{"formula": "GeSi₃O₈", "sg": "C2/m", "case": "-1.5% (100) biaxial strain", "xc": "PBEsol", "lattice constant a [Å]": 8.616, "lattice constant b [Å]": 5.392, "lattice constant c [Å]": 4.192, "density [g/cm³]": 4.859, "mean distance to the nearest neighbour [Å]": 1.765, "shortest distance from Si to its first shell of neighbours [Å]": 1.751}
{"formula": "Tl₂ZnCl₄", "sg": "P2₁", "case": "lattice parameters set to Tl₂ZnBr₄ values", "xc": "HSE06@PBE", "calculated band gap [eV]": 4.91}
{"formula": "rock-salt CaSe", "sg": "Fm3̄m", "case": "+1.12% shear, axes [001] and [110]", "xc": "PBEsol", "static permittivity": 12.0, "experimental value": "unstrained CaSe (Fm-3m): static permittivity = 7.8"}
{"formula": "Cd₂Zn₂S₃Se", "sg": "P3m1", "xc": "Stillinger-Weber (force field)", "elastic constant C44 [GPa]": 36.96}
{"formula": "cubic BaTiO₃", "xc": "r2SCAN", "lowest optical phonon at the zone centre (negative if imaginary) [cm⁻¹]": -225.8, "mean electronic relative permittivity": 6.043, "long-wavelength refractive index (mean over directions)": 2.458, "birefringence (extraordinary less ordinary index)": 0.000, "experimental value": "refractive index = 2.4 (cubic perovskite, single crystal); BaTiO3 (P4mm): electronic permittivity = 5.8 (square of refractive index), size of the birefringence = 0.097 (single crystal, at 450 nm)"}
{"formula": "Ga₄N₃P", "sg": "P3m1", "xc": "r²SCAN+rVV10", "remark": "doubtful: the cell may not be fully relaxed", "volume [Å³ per atom]": 18.8}
{"formula": "PbGe₇", "sg": "P3m1", "case": "under uniaxial strain of +3.6% in the [11̄00] direction, other dimensions fixed", "xc": "PBEsol", "density of states within about 0.2 eV of the Fermi level [states/eV per atom]": 0.151}
{"formula": "Fe₂OF₃", "sg": "Cmcm", "case": "-0.5% (001) biaxial strain", "xc": "PET-OMat-S (machine-learned potential)", "remark": "not the ground state", "volume [Å³ per atom]": 12.0}
{"formula": "Sr₂RuTaO₆", "sg": "P4/mmm", "xc": "PBEsol", "volume [Å³ per atom]": 12.6}
{"formula": "AuO2F6", "sg": "P-1", "xc": "PBEsol+D3(BJ)", "remark": "doubtful: the average over energy may be far from the value at the Fermi level itself, and can even change the other way", "density of states within about 0.2 eV of the Fermi level [states/eV per atom]": 0.936}
{"formula": "Cr3Si-type Nb₃Rh", "xc": "vdW-DF-cx", "density of states within about 0.2 eV of the Fermi level [states/eV per atom]": 0.786}
{"formula": "ZrMoS₄", "sg": "P6̄m2", "case": "-2.4% biaxial strain parallel to (0001), zero out-of-plane strain", "xc": "GFN1-xTB (tight binding)", "remark": "doubtful: it relaxed to a cell whose proportions differ from the given one's by over 8%; without LO-TO splitting", "top optical phonon [cm⁻¹]": 383}
{"formula": "FeSi-type RuSi", "sg": "P2₁3", "case": "under uniaxial strain of +3% in the [111] direction, other dimensions fixed", "xc": "PET-OMat-S (machine-learned potential)", "energy relative to the unstrained cell [meV/atom]": 12.83, "uniaxial stress, positive in tension [GPa]": 9.883}
{"formula": "InBiS2", "sg": "P3m1", "case": "at 1.5 GPa", "xc": "rev-vdW-DF2", "volume [Å³ per atom]": 34.3}
{"formula": "rutile SnO₂", "xc": "PBEsol", "lattice constant a [Å]": 4.773, "lattice constant c [Å]": 3.217, "density [g/cm³]": 6.830, "mean distance to the nearest neighbour [Å]": 2.067, "shortest distance from Sn to its first shell of neighbours [Å]": 2.067, "longest distance from Sn to its first shell of neighbours [Å]": 2.073, "experimental value": "a = 4.738, c = 3.187 Å (tetragonal), density = 6950 kg/m³ (tetragonal, 293 K)"}
{"formula": "AlInGa₂S₆", "sg": "R3", "case": "+5.4% shear, axes [0001] and [11̄00]", "xc": "PBE+D3(BJ)", "hole mass (harmonic mean over directions) [m_e]": 0.730}
{"formula": "Mg₄GeSiO₈", "sg": "P3m1", "case": "+0.75% (101̄0) biaxial strain", "xc": "rigid-ion Morse (force field)", "energy relative to the unstrained cell [meV/atom]": 0.818, "mean in-plane stress, positive in tension [GPa]": 1.569}
{"formula": "Sr3CdFe2O6", "sg": "C2/m", "case": "+1.6% biaxial strain in the (100) plane", "xc": "PBEsol", "net moment [μB per atom]": 0.56}
{"formula": "ZrTiO₄", "sg": "P2/c", "case": "-1.2% (001) biaxial strain", "xc": "PBEsol", "energy relative to the unstrained cell [meV/atom]": 3.080, "mean in-plane stress, positive in tension [GPa]": -3.088}
{"formula": "NiCuAl₂", "sg": "P4/mmm", "case": "-1.5% (110) biaxial strain", "xc": "PBE", "remark": "without LO-TO splitting", "top optical phonon [cm⁻¹]": 354}
{"formula": "LiGaO₂", "sg": "P4/mmm", "case": "-1.6% uniaxial strain parallel to [001]", "xc": "SevenNet-l3i5+D3(BJ) (machine-learned potential)", "energy relative to the unstrained cell [meV/atom]": 3.204, "uniaxial stress, positive in tension [GPa]": -7.807}
{"formula": "Ga2GeSiO7", "sg": "Cm", "xc": "PBEsol", "energy of formation [eV per atom]": -2.07}
{"formula": "Cs₂SnBr₆", "sg": "Fm3̄m", "xc": "PET-MAD-S 1.6 (machine-learned potential)", "volume [Å³ per atom]": 36.4}
{"formula": "CoPtNi₂", "sg": "R3m", "xc": "EAM (force field)", "bulk modulus [GPa]": 180}
{"formula": "YCrO3", "sg": "Pnma", "case": "+3% biaxial strain in the (001) plane", "xc": "PBEsol", "remark": "not the ground state", "volume [Å³ per atom]": 11.1}
{"formula": "InGa₃Al₂N₆", "sg": "P4̄m2", "case": "-2.25% biaxial strain parallel to (110), zero out-of-plane strain", "xc": "PBE", "calculated smallest direct gap [eV]": 1.570}
{"formula": "V₂SSe₃", "sg": "P3m1", "xc": "PBE+D3(BJ)", "volume [Å³ per atom]": 18.1}
{"formula": "SrCuO2", "sg": "Cmcm", "xc": "PW91", "density of states within about 0.2 eV of the Fermi level [states/eV per atom]": 0.170}
{"formula": "NiO", "sg": "R3̄m", "case": "-1.2% uniaxial strain parallel to [0001]", "xc": "PBEsol", "calculated band gap [eV]": 0.71, "experimental value": "unstrained NiO (R-3m): band gap = 4.0 eV (powder, O K-edge x-ray emission and absorption)"}
{"formula": "ZrTiS4", "sg": "R-3m", "xc": "PBE", "density of states within about 0.2 eV of the Fermi level [states/eV per atom]": 0.428}
{"formula": "ScBi₂FeO₆", "sg": "R3", "xc": "PBEsol", "energy of formation [eV per atom]": -1.85}
{"formula": "YYbAl₂O₆", "sg": "P3̄m1", "case": "+2.4% shear, axes [11̄00] and [0001]", "xc": "SevenNet-0 (machine-learned potential)", "energy relative to the unstrained cell [meV/atom]": 1.421, "shear stress [GPa]": 1.595}